DFT results

With DFT (LDA), we obtain for V4GaC3 in P63/mmc a shear modulus of elasticity of 185 GPa and a modulus of elasticity of 448 GPa.
With r2SCAN+U+rVV10, we obtain for TlFeMo$_2$O$_8$ in P$\bar{3}$, trigonal a shear modulus of elasticity of 21 GPa and a modulus of elasticity of 47 GPa.
Calculations on Hf$_2$Y$_2$N$_3$ in C2/m, No. 12 with DFT-r2SCAN yield a shear modulus of elasticity of 113 GPa and a modulus of elasticity of 277 GPa.
Calculations on strontium pyrotantalate (Sr$_2$Ta$_2$O$_7$) in Fd$\bar{3}$m, No. 227 with DFT-r2SCAN yield a shear modulus of elasticity of 105 GPa and a modulus of elasticity of 260 GPa.
Calculations on ordered Mn$_5$Sn$_{1.5}$Ge$_{1.5}$ in P$\bar{6}$2m, No. 189 with DFT-r2SCAN yield a shear modulus of elasticity of 39 GPa and a modulus of elasticity of 94 GPa.
With DFT-r2SCAN, we obtain for ordered Hf$_{0.5}$Ti$_{0.5}$Ru in P4/mmm, No. 123 a shear modulus of elasticity of 110 GPa and a modulus of elasticity of 282 GPa.
Calculations on Sn$_2$Nb$_3$TiC$_2$ in P3m1, No. 156 with DFT-r2SCAN yield a shear modulus of elasticity of 80 GPa and a modulus of elasticity of 204 GPa.
With DFT-PBEsol, we obtain for Sn$_5$GaNiY$_2$ in Amm2, No. 38 a shear modulus of elasticity of 41 GPa and a modulus of elasticity of 105 GPa.
With r2SCAN+rVV10, we obtain for stannous sulfate (SnSO$_4$) in P$\bar{1}$, No. 2 a shear modulus of elasticity of 14 GPa and a modulus of elasticity of 37 GPa.
Calculations on Ga$_5$CuRh$_6$ in Cmmm, No. 65 with DFT-r2SCAN yield a shear modulus of elasticity of 89 GPa and a modulus of elasticity of 234 GPa.
With DFT-r2SCAN, we obtain for CuRu$_{15}$B$_{24}$ in P3m1, No. 156 a shear modulus of elasticity of 175 GPa and a modulus of elasticity of 440 GPa.
With DFT-PBEsol, we obtain for TlSc$_3$B in Pm$\bar{3}$m, No. 221 a shear modulus of elasticity of 58 GPa and a modulus of elasticity of 141 GPa.
Calculations on K2BaTa2O7 in I4/mmm with r2SCAN+rVV10 yield a shear modulus of elasticity of 60 GPa and a modulus of elasticity of 154 GPa.
Calculations on V$_3$ZrO$_9$ in Cc, No. 9 with r2SCAN+U yield a shear modulus of elasticity of 42 GPa and a modulus of elasticity of 100 GPa.
Calculations on ReNb$_5$ in Cmmm, No. 65 with DFT-r2SCAN yield a shear modulus of elasticity of 49 GPa and a modulus of elasticity of 136 GPa.
With r2SCAN+rVV10, we obtain for Nb3SbTe3 in P21/m a shear modulus of elasticity of 38 GPa and a modulus of elasticity of 96 GPa.
With r2SCAN+rVV10, we obtain for YB$_2$C$_2$ in P4/mbm, No. 127 a shear modulus of elasticity of 133 GPa and a modulus of elasticity of 324 GPa. Experiment gives it a shear modulus of 87 GPa (polycrystal) and a Young's modulus of 207 GPa (polycrystal).
Calculations on Ti$_2$Sr$_5$N$_6$ in P$\bar{1}$, No. 2 with DFT-r2SCAN yield a shear modulus of elasticity of 42 GPa and a modulus of elasticity of 106 GPa.
Calculations on BiPd$_2$Lu$_5$ in I4/mcm, No. 140 with DFT-r2SCAN yield a shear modulus of elasticity of 26 GPa and a modulus of elasticity of 71 GPa.
With r2SCAN+D4, we obtain for ZnLa$_2$O$_4$ in Pnma, No. 62 a shear modulus of elasticity of 39 GPa and a modulus of elasticity of 102 GPa.
With r2SCAN+rVV10, we obtain for Pt$_5$Sc$_6$ in Immm, No. 71 a shear modulus of elasticity of 44 GPa and a modulus of elasticity of 117 GPa.
Calculations on In$_3$AgBa in I4mm, No. 107 with DFT-r2SCAN yield a shear modulus of elasticity of 23 GPa and a modulus of elasticity of 59 GPa.
With r2SCAN+rVV10, we obtain for NbCd$_7$Hg$_8$Te$_8$Se$_8$ in P1, No. 1 a shear modulus of elasticity of 11 GPa and a modulus of elasticity of 31 GPa.
With DFT-r2SCAN, we obtain for BiZr$_3$O in Cmcm, No. 63 a shear modulus of elasticity of 30 GPa and a modulus of elasticity of 82 GPa.
With DFT-r2SCAN, we obtain for ordered CuIn$_{0.75}$Al$_{0.25}$Se$_2$ in P1, No. 1 a shear modulus of elasticity of 25 GPa and a modulus of elasticity of 67 GPa.
With DFT-r2SCAN, we obtain for Cu$_4$CaP$_2$ in R$\bar{3}$m, No. 166 a shear modulus of elasticity of 36 GPa and a modulus of elasticity of 96 GPa.
Calculations on Ca$_3$Si$_8$P$_{14}$ in P2$_1$/c, No. 14 with DFT-r2SCAN yield a shear modulus of elasticity of 38 GPa and a modulus of elasticity of 93 GPa.
With DFT-r2SCAN, we obtain for Zn$_2$ScGe in P4/mmm, No. 123 a shear modulus of elasticity of 63 GPa and a modulus of elasticity of 153 GPa.
With DFT-r2SCAN, we obtain for Be$_2$Ta$_3$ in P4/mbm, No. 127 a shear modulus of elasticity of 115 GPa.
With DFT-r2SCAN, we obtain for Mg2PdCu3 in R-3m a shear modulus of elasticity of 49 GPa and a modulus of elasticity of 128 GPa.
Calculations on ZnAlON in Pna21 with DFT-r2SCAN yield a shear modulus of elasticity of 79 GPa and a modulus of elasticity of 204 GPa.
With DFT-r2SCAN, we obtain for GaYBa$_2$Te$_5$ in Cmc2$_1$, No. 36 a shear modulus of elasticity of 15 GPa and a modulus of elasticity of 40 GPa.